Formation energy: calculated and measured

α-Li3AlF6: expt.: -3383.6 kJ/mol, or -3.5069 eV/atom (formation enthalpy, 298 K) | calculated: r²SCAN0 -3.569 eV/atom; r2SCAN -3.474 eV/atom; r²SCAN+rVV10 -3.505 eV/atom
AgReO4 (I41/a): expt.: -736.38 kJ/mol, or -1.272 eV/atom (formation enthalpy); -735.8 kJ/mol, or -1.271 eV/atom (formation enthalpy, evaluated thermochemical data); -176 kcal/mol, or -1.27 eV/atom (formation enthalpy, 298 K) | calculated: PBE -1.293 eV/atom; MACE-MPA-0 (machine-learned potential) -1.428 eV/atom; HSE06 -1.246 eV/atom; r2SCAN -1.414 eV/atom; r²SCANh -1.383 eV/atom; r²SCAN+rVV10 -1.426 eV/atom; SevenNet-0+D3(BJ) (machine-learned potential) -1.291 eV/atom; PBEsol -1.269 eV/atom
baryte (BaSO4): expt.: -1423 kJ/mol, or -2.458 eV/atom (formation enthalpy); -1465 kJ/mol, or -2.531 eV/atom (formation enthalpy, barite, 298 K) | calculated: PBE -2.235 eV/atom; HSE06 -2.35 eV/atom; HSEsol -2.45 eV/atom; PBE0 -2.363 eV/atom; HSE06+D3 -2.459 eV/atom; r2SCAN -2.453 eV/atom; BEEF-vdW, with its ensemble's spread -2.265 eV/atom; LDA -2.612 eV/atom
Li2UMo2O10 (P-1): expt.: -3456 kJ/mol, or -2.388 eV/atom (formation enthalpy, powder, 298 K, HF solution calorimetry) | calculated: r2SCAN -2.516 eV/atom
rock-salt YbS (Fm-3m): expt.: -97.9 kcal/mol, or -2.12 eV/atom (formation enthalpy, 298 K) | calculated: LDA -2.313 eV/atom; r2SCAN -2.462 eV/atom; PBE -2.119 eV/atom; OFR2 -2.309 eV/atom; MS2 -2.278 eV/atom; PBE+D3 -2.259 eV/atom; PBEsol -2.227 eV/atom; HSE06 -2.282 eV/atom
A-type Pr2O3: expt.: -436.3 kcal/mol, or -3.784 eV/atom (formation enthalpy, La2O3 type, 298 K); -432.5 kcal/mol, or -3.751 eV/atom (formation enthalpy, hexagonal, 298 K); -1823.4 kJ/mol, or -3.7797 eV/atom (formation enthalpy, hexagonal, 298 K); -1810 kJ/mol, or -3.752 eV/atom (formation enthalpy, powder, 298.15 K, assessed solution calorimetry) | calculated: MACE-MPA-0 (a learned potential that was trained on PBE), at its own relaxed structure and not DFT's -3.248 eV/atom; HSE06 -3.375 eV/atom; PBE -3.268 eV/atom; vdW-DF2 -3.64 eV/atom; LDA -3.568 eV/atom; r2SCAN -3.547 eV/atom; PBE0 -3.411 eV/atom; BEEF-vdW, with its ensemble's spread -3.322 eV/atom
CsCl-type RuGa: expt.: -70.8 kJ/mol, or -0.3669 eV/atom (formation enthalpy, powder, high-temperature direct synthesis calorimetry) | calculated: PBEsol -0.305 eV/atom; PBE0 -0.46 eV/atom; r2SCAN -0.325 eV/atom; r²SCAN+D3 -0.352 eV/atom; LDA -0.304 eV/atom; PBE -0.269 eV/atom; AM05 -0.319 eV/atom; r²SCANh -0.394 eV/atom
hauerite (MnS2) (Pa-3): expt.: -223.8 kJ/mol, or -0.7732 eV/atom (formation enthalpy, hauserite, 298.15 K) | calculated: LDA -0.629 eV/atom; PBEsol -0.581 eV/atom; r²SCAN+rVV10 -0.738 eV/atom; LAK -0.777 eV/atom; PBE -0.347 eV/atom; HSE06 -0.77 eV/atom; r2SCAN -0.718 eV/atom; RPBE -0.332 eV/atom
Ba2TiO4 (P21/c): expt.: -2243 kJ/mol, or -3.3211 eV/atom (formation enthalpy, 298 K); -538 kcal/mol, or -3.333 eV/atom (formation enthalpy, 298 K) | calculated: HSE06 -3.123 eV/atom; vdW-DF2 -3.396 eV/atom; PBEsol -3.094 eV/atom; r²SCAN+D4 -3.329 eV/atom; LDA -3.331 eV/atom; PBE0 -3.152 eV/atom; r²SCANh -3.305 eV/atom; r²SCAN+D3 -3.319 eV/atom
LiNO3·3H2O (Cmcm): expt.: -1375 kJ/mol for LiNO3(H2O)3, or -1.018 eV/atom (formation enthalpy, 298 K) | calculated: r²SCAN+rVV10 -1.073 eV/atom; r²SCAN+D4 -1.062 eV/atom
Hg(CN)2 (I-42d): expt.: 63 kcal/mol, or 0.546 eV/atom (formation enthalpy, 298 K) | calculated: r²SCAN+rVV10 0.566 eV/atom; r²SCAN+D4 0.556 eV/atom
KF·2H2O (Pmc21): expt.: -277 kcal/mol for KF(H2O)2, or -1.501 eV/atom (formation enthalpy, 298 K); -1165 kJ/mol for KF(H2O)2, or -1.509 eV/atom (formation enthalpy, orthorhombic); -278.11 kcal/mol for KF(H2O)2, or -1.5075 eV/atom (formation enthalpy, 298 K) | calculated: PBE -1.463 eV/atom; r²SCAN+rVV10 -1.552 eV/atom
tetragonal leucite (KAlSi2O6): expt.: -6068.5 kJ/mol for K2Al2Si4O12, or -3.1448 eV/atom (formation enthalpy, 298 K); -2942 kJ/mol, or -3.0494 eV/atom (formation enthalpy, leucite, 298 K) | calculated: r²SCAN+rVV10 -3.059 eV/atom
CsBO2 (R-3c): expt.: -972 kJ/mol, or -2.519 eV/atom (formation enthalpy, 298 K); -976.8 kJ/mol, or -2.531 eV/atom (formation enthalpy, 298.15 K, solution calorimetry); -966 kJ/mol, or -2.5 eV/atom (formation enthalpy, single crystal, effusion mass spectrometry) | calculated: r2SCAN -2.429 eV/atom; r²SCAN+rVV10 -2.47 eV/atom
eriochalcite (CuCl2·2H2O): expt.: -821 kJ/mol for CuCl2(H2O)2, or -0.945 eV/atom (formation enthalpy, 298 K) | calculated: r²SCAN+rVV10 -0.981 eV/atom; r²SCAN+U+rVV10 -0.978 eV/atom
Tl6SeI4 (P4/mnc): expt.: -609.7 kJ/mol, or -0.5745 eV/atom (formation enthalpy, 298 K, EMF) | calculated: HSE06 -0.669 eV/atom; PBE -0.6 eV/atom; PBE0 -0.681 eV/atom; BEEF-vdW -0.659 eV/atom; r2SCAN -0.7 eV/atom; LDA -0.49 eV/atom; PBEsol -0.523 eV/atom; PBE+D3 -0.567 eV/atom